First-principles data

| formula | symmetry | system | theory | result | observed |
|---|---|---|---|---|---|
| LaPdBi | F-43m | - | PBEsol | lattice constant a 6.843 Å | a = 6.82 Å |
| orthorhombic barium bromide | No. 62 | structure from r2SCAN with the rVV10 vdW correction | DD-RSH-CAM with spin-orbit coupling | computed least direct gap 6.48 eV | - |